Computed values

Compound; Symmetry; System; Theory; Result; measured
Ba3Mg3In2Ga; P-62m; -; r2SCAN; "lattice constant a 8.176 Å; lattice constant c 5.088 Å; density 4.421 g/cm³; mean distance to the nearest neighbour 3.264 Å; shortest distance from Ba to its first shell of neighbours 3.427 Å; longest distance from Ba to its first shell of neighbours 4.245 Å"; -
Pd₃Ni₂AgIn₂; R3m, no. 160; -; PBEsol; formation energy -0.20 eV/atom; -
C₁₉Cr₂Fe₃O₁₉Sb₂; P-1, no. 2; -2% uniaxial strain along [010]; r2SCAN+rVV10; volume 15.1 Å³/atom; unstrained C19Cr2Fe3O19Sb2 (P-1): volume = 16.67 Å³/atom (293 K, diffraction)
Sr₃NiBi₂O₉; P-3m1, no. 164; -; PBEsol; volume 13.6 Å³/atom; -
LuAg7O12; Im-3; -; HSE06; calculated band gap 0.00 eV; -
ordered Ga₀.₆Al₀.₄P₀.₈As₀.₂; R3m, no. 160; +1% biaxial strain in the (0001) plane; HSE06; "lattice constant a 3.933 Å; lattice constant c 47.49 Å; density 3.618 g/cm³; mean distance to the nearest neighbour 2.378 Å; shortest distance from Ga to its first shell of neighbours 2.369 Å; longest distance from Ga to its first shell of neighbours 2.456 Å"; -
RbCdCO₃F; P-6m2, no. 187; -; PBEsol+D3(BJ); formation energy -1.84 eV/atom; -
Sc₄In₃N₇; I4/mmm, no. 139; +1% biaxial strain in the (001) plane, other dimensions held; r2SCAN; "hole mass (harmonic mean over directions) 0.517 m_e; energy relative to the unstrained cell 3.043 meV/atom; mean in-plane stress, positive in tension 4.403 GPa"; -